DFT results

- orthorhombic In₂GaAs₃ (Imm2), (001) in-plane biaxial strain of +2%: PBE+D3(BJ) V/N 27.0 Å³ per atom
- hexagonal Ti₂InC (P6₃/mmc), (112̄0) in-plane biaxial strain of -1.5%: PET-OMAD-S (machine-learned potential) V/N 14.3 Å³ per atom
- CsCl-type TlI (Pm3̄m): MACE-MPA-0 (machine-learned potential) V/N 39.6 Å³ per atom; vs observed: volume = 36.99 Å³/atom (diffraction)
- orthorhombic Sn₂TiSiO₈ (Cmm2): DFT (PBEsol) crystallographic density D_x 5.774 g cm⁻³, average nearest-neighbor distance 1.886 Å, a-axis length 6.463 Å, b-axis lattice constant 6.491 Å, c lattice constant 6.051 Å, mean distance between the titanium site and the 6 closest atoms 1.963 Å
- cubic ZrOTe (F4̄3m): HSE06@PBE calculated energy gap 1.90 eV
- orthorhombic SnSi₂C₃ (Imm2): DFT (PBEsol) bulk modulus B 190 GPa
- Fe3CoPt4Ni4 (Pmm2), +1% uniaxial strain along [100]: DFT (PBEsol) magnetization M 1.26 μ_B/atom
- monoclinic ordered Sn₀.₂₅Si₁.₂₅Ge₀.₅C (Cm), (010) in-plane biaxial strain of +2.25%, no out-of-plane cell relaxation: SevenNet-l3i5 (machine-learned potential) strain energy per atom 12.40 meV/atom, mean in-plane normal stress in the tension-positive convention 5.874 GPa
- tetragonal CuSn₂ZnO₄ (P4mm): PBE+D3(BJ) a-axis length 3.846 Å, c lattice constant 7.825 Å, crystallographic density D_x 6.174 g cm⁻³, average nearest-neighbor distance 2.054 Å
- trigonal MnFe₂ (P3̄m1), (0001) in-plane biaxial strain of -0.75%: DFT-LDA electronic DOS in a window of about ±0.2 eV centered on the Fermi energy 1.475 states/eV per atom, average Fermi velocity 2.508 10⁵ m/s, spin polarisation in the vicinity of the Fermi level 42.72 %, max. atomic spin moment m_s 1.939 Bohr magnetons
- cubic ordered BaSe₀.₇₅S₀.₂₅ (Pm3̄m): DFT (PBEsol) V/N 34.6 Å³ per atom
- tetragonal ordered Cu₂Sb₀.₅As₀.₅ (P4mm), uniaxial ε_[100] = +2%, ε_⊥ = 0: DFT (PBEsol) calculated energy gap 0.00 eV